First-principles data

ErIr2Si2 (I4/mmm, tetragonal) was studied in r²SCAN, where its DOS near E_F (about ±0.4 eV) equals 0.634 states/eV per atom, its spin polarisation of the electronic states near the Fermi level equals -54.77 % and its largest local spin magnetic moment μ_spin equals 2.840 μB. Measurements on it find an ordered moment of 8.76 μB (for Er, neutron diffraction and Mössbauer study).
A Hf-on-Sc substitution in ScZrRuCo (P4mm, tetragonal) (1 out of 8) was studied in GGA-PBEsol, where its DOS near E_F (about ±0.4 eV) equals 0.530 states/eV per atom, its net spin magnetisation per cell equals 0.000 μB and its largest local spin magnetic moment μ_spin equals 0.000 μB.
Within r²SCAN, CaLa4Te5 (I4/mmm) is found to have a DOS near E_F (about ±0.4 eV) of 0.595 states/eV per atom.
A Mg-on-Zn substitution in TaNi9Zn2 (P4/mmm, tetragonal) (1 out of 8) was studied in GGA-PBEsol, where its DOS near E_F (about ±0.4 eV) equals 0.967 states/eV per atom, its spin polarisation of the electronic states near the Fermi level equals -27.77 %, its net spin magnetisation per cell equals 7.089 μB and its largest local spin magnetic moment μ_spin equals 0.411 μB.
A Sn-on-Al substitution in Nb4Al3 (Cmmm, orthorhombic) (1 out of 12) was studied in GGA-PBEsol, where its DOS near E_F (about ±0.4 eV) equals 0.821 states/eV per atom.
Within r²SCAN, a neutral vacancy on the Ta sublattice in TaPd5Al (P4/mmm, tetragonal) (supercell of 28 atoms) is found to have a DOS near E_F (about ±0.4 eV) of 0.287 states/eV per atom.
Within HSE, BaFeCoP2 (I-4m2, tetragonal) is found to have a DOS near E_F (about ±0.4 eV) of 0.292 states/eV per atom.
An In-on-Pd substitution in PdCuZn2 (P4/mmm, tetragonal) (1 out of 8) was studied in GGA-PBEsol, where its DOS near E_F (about ±0.4 eV) equals 0.302 states/eV per atom.